A (101) slab of tetragonal Ag₃Cu₇ (space group P4/mmm, No. 123) (11.2 Å film) was studied in optPBE-vdW (remark: doubtful: it includes the strain energy of another functional's geometry), where its surface energy γ equals 1.28 J/m^2.
Within r2SCAN+rVV10, tetragonal Zr₅RuCo₄ (space group P4/mmm, No. 123) (remark: doubtful: it includes the strain energy of another functional's geometry) is found to have a formation enthalpy of -0.41 eV atom⁻¹.
A B_C center (site 1 of 4) in monoclinic ordered Sn₀.₁₂₅Si₀.₈₇₅C (space group C2, No. 5) (1 in 24) was studied in PBEsol (remark: doubtful: the cell isn't fully relaxed), where its substitution energy E_sub equals 2.00 eV.
A sheet of VCl3 (space group P-31m) (1 layer) was studied in HSE06+D3, where its theoretical energy gap equals 2.60 eV. When VCl3 (R-3) is measured, the band gap is 2.08 eV (film, 1 layer, 4.3 K, scanning tunnelling spectroscopy).
A (0001) slab of hexagonal MoRu₂ (space group P6₃/mmc, No. 194) (19.6 Å film) was studied in LDA, where its surface energy γ equals 2.58 J/m^2.
Within BLYP, an Agᵢ (q = 0) center in tetragonal Ag₉ZnIn₂ (space group P4/mmm, No. 123) (24-atom cell, from the pure elements) (remark: doubtful: it includes the strain energy of another functional's geometry) is found to have a ΔEf of 4.42 eV.
Within r2SCAN, tetragonal NpPd₂Ge₂ (space group I4/mmm, No. 139) is found to have a magnetic moment of 0.81 μ_B/atom.
A 2D sheet of trigonal GaTeSiAs (space group P3m1, No. 156) (4 layers) was studied in vdW-DF-C09 (remark: doubtful), where its VBM depth below vacuum equals 5.20 eV.
A (001) slab of cubic TiSe₂ (titanium(IV) selenide) (space group Fd3̄m, No. 227) (7.5 Å film) was studied in optB88-vdW, where its electron work function equals 5.64 eV.
A (110)-oriented slab of Co₂Pt₂NiAl (about 8 Å thick, with B for the outermost Al) was studied in HSE06 (remark: doubtful), where its electron work function equals 4.56 eV.
A (110) slab of monoclinic Ca₂Ni₃O₈ (space group C2/m, No. 12) (10.0 Å film) was studied in HSE06, where its VBM depth below vacuum equals 6.45 eV.
Within SevenNet-l3i5+D3(BJ) (machine-learned potential), an As_Sb center (8-fold site) in triclinic NaInSb (space group P1, No. 1) (1 in 12) (remark: doubtful) is found to have a substitution energy E_sub of -0.28 eV.